DFT (PBEsol) run on SnCu2S3 (Imm2, no. 44) finished: volume per atom = 19.5 Å3/atom [experimental value: SnCu2S3 (Cc): volume 20.11 Å³/atom (diffraction)]